DFT results

TiSiP2 in Pm by PET-OMAD-S (machine-learned potential) (remark: without LO-TO splitting) -> maximum zone-center phonon frequency (no LO-TO splitting) 499 1/cm
Rh2O3(II)-type Ga$_2$O$_3$, +1% uniaxial deformation along [001] by hybrid DFT (HSE06) -> volume per atom 9.4 Å³/atom [lab value: unstrained Ga2O3 (C2/m): volume 10.44 Å³/atom (273 K, diffraction)]
CsNaMg$_2$P$_2$ in #99 by SCAN+rVV10 -> volume per atom 26.6 Å³/atom
ordered Ga$_{0.2}$Al$_{0.8}$N in #160, under 4 GPa by DFT (r2SCAN) (remark: without LO-TO splitting) -> maximum zone-center phonon frequency (no LO-TO splitting) 885 1/cm
Ta$_2$Si in #164 by DFT (LDA) -> lowest zone-centre optic mode frequency (negative when imaginary) 121.5 1/cm
PtSe$_2$ in #166 by HSE12s -> theoretical minimum direct band gap 1.212 eV
Li$_4$CuNBrCl in #44, -0.5% isotropic strain within the (010) plane by hybrid DFT (HSE06) -> theoretical band gap 2.38 eV
Heusler VRu$_2$Ga by DFT (r2SCAN) -> cell parameter a 5.980 Å, ρ 10.03 g cm⁻³, mean nearest-neighbour distance 2.589 Å [lab value: a = 5.989 Å]
TiSrP2O8 in C2/m by DFT (PBEsol) -> volume per atom 12.9 Å³/atom [lab value: TiSrP2O8 (C2/c): volume 12.90 Å³/atom (293 K, diffraction)]
SrZnS$_2$O$_8$ in #164 by MACE-MPA-0 (machine-learned potential) -> lowest zone-centre optic mode frequency (negative when imaginary) -86.00 1/cm
Nb$_2$Mo$_2$CN$_2$ in #44 by r²SCAN+SOC -> E$_f$ -0.62 eV per atom
Z-phase TaCrN in P4/nmm, +1% biaxial strain in the (100) plane, other dimensions held by DFT (r2SCAN) (remark: without LO-TO splitting) -> maximum zone-center phonon frequency (no LO-TO splitting) 570 1/cm
TiV$_2$MoS$_6$ in #146 by DFT (PBEsol) (remark: without LO-TO splitting) -> maximum zone-center phonon frequency (no LO-TO splitting) 435 1/cm
YZrPt4Al2 in P-6m2 by DFT (r2SCAN) -> volume per atom 17.9 Å³/atom
layered hexagonal MgMoN$_2$, uniaxial [0001] strain of +2%, laterally clamped by DFT (r2SCAN) -> energy relative to the unstrained structure 6.324 meV atom⁻¹, tension-positive uniaxial stress 10.66 GPa
VMo$_3$N$_4$ in #187 by DFT (PBEsol) -> lowest zone-centre optic mode frequency (negative when imaginary) 132.4 1/cm, 300 K lattice-scattering resistivity in the basal plane 13.34 μΩ cm, c-axis ρ$_e$-ph at 300 K 67.33 μΩ cm, λ$_e$-ph 0.652, electron mean free path at 300 K 4.937 nm
Ba$_2$ZnAsP in #46 by PET-MAD-S 1.6+D3(BJ) (machine-learned potential) -> bulk elastic modulus 46 GPa
Au$_6$Sn$_2$Bi$_3$Sb in #38 by MACE-MPA-0 (machine-learned potential) -> shear modulus (VRH average) 10.85 GPa, Young's modulus (Voigt–Reuss–Hill average) 30.81 GPa, maximum phonon frequency at Γ (simulation cell) 113.7 1/cm, E$_{mix}$ (ref. Au$_3$SnSb$_2$ and Au$_3$SnBi$_2$, both I4/mmm) 3.945 meV atom⁻¹, Poisson's ratio ν$_H$ in the Hill approximation 0.419, polycrystalline longitudinal sound velocity 2.567 km s⁻¹
ZrSn$_2$S$_3$Se$_3$ in #156 by vdW-DF (remark: doubtful: the gap is so narrow that the bands may be inverted) -> hole effective mass (harmonic mean over directions) 0.270 m_e
YAlN$_2$ in #12 by DFT (PBEsol) -> E$_f$ -1.44 eV per atom
GaAl$_2$P$_3$ in #71 by DFT (r2SCAN) -> E$_f$ -0.25 eV per atom
AuZn$_5$ in #189, under 10 GPa by TM (remark: doubtful: the cell isn't fully relaxed) -> volume per atom 13.2 Å³/atom
CsBiTe$_2$ in #166 by DFT (r2SCAN) -> theoretical minimum direct band gap 1.563 eV
CuInO$_2$ in #166, constrained to the CuTlO$_2$ lattice by BEEF-vdW (remark: without LO-TO splitting) -> maximum zone-center phonon frequency (no LO-TO splitting) 521 1/cm [lab value: unstrained CuInO2 (3-layer polytype, R-3m): highest zone-centre phonon 678 cm⁻¹ (powder, Raman)]